DFT results

Formula & Symmetry & Case & Functional & V/N [A^3/atom] & experimental value \\
\hline
In$_4$BAs$_5$ & No. 160 & - & r²SCAN & 25.7 & - \\
spinel CdIn2O4 & Fd-3m & +1% uniaxial strain along [001] & vdW-DF-cx & 14.3 & unstrained CdIn2O4 (Fd-3m): volume = 13.75 Å³/atom (diffraction) \\
RbScS$_2$ & No. 194 & - & DFT-LDA & 22.7 & RbScS2 (R-3m): volume = 23.98 Å³/atom (293 K, diffraction) \\
Cs$_3$RbS$_2$ & No. 115 & - & MS2 & 43.5 & - \\
Ti$_3$AlN & No. 221 & - & HSE & 13.7 & - \\
Be2Hg2STe3 & Pmm2 & - & vdW-DF2 & 29.0 & - \\
Cd$_4$Zn$_2$Se$_2$Te$_3$S & No. 1 & +2% biaxial strain parallel to (100) & MACE-MPA-0 (machine-learned potential) & 30.9 & - \\
RbBeP & No. 194 & - & PET-OMAD-S (machine-learned potential) & 21.7 & - \\
Sn$_3$Ge & No. 225 & - & PET-OMat-S (machine-learned potential) & 25.8 & - \\
Pt$_3$Cd$_2$Cu & No. 164 & - & r²SCAN & 15.9 & - \\
RbPtO$_6$Cl & No. 149 & -0.5% axial strain in the [0001] direction & SevenNet-0 (machine-learned potential) & 15.3 & - \\
HfZrRh$_2$As$_2$ & No. 115 & - & r2SCAN+rVV10 & 18.4 & - \\
In$_7$N$_2$P$_4$As & No. 160 & - & HSE & 23.0 & - \\
Zn2SnSiO6 & R3 & +3.6% biaxial strain in the (11-20) plane & rigid-ion Morse (force field) & 10.3 & - \\
Cd$_2$AuAg & No. 225 & - & GGA-PBEsol & 18.1 & volume = 18.35 Å³/atom (diffraction) \\
PtGaGe & No. 216 & - & DFT-LDA & 17.2 & - \\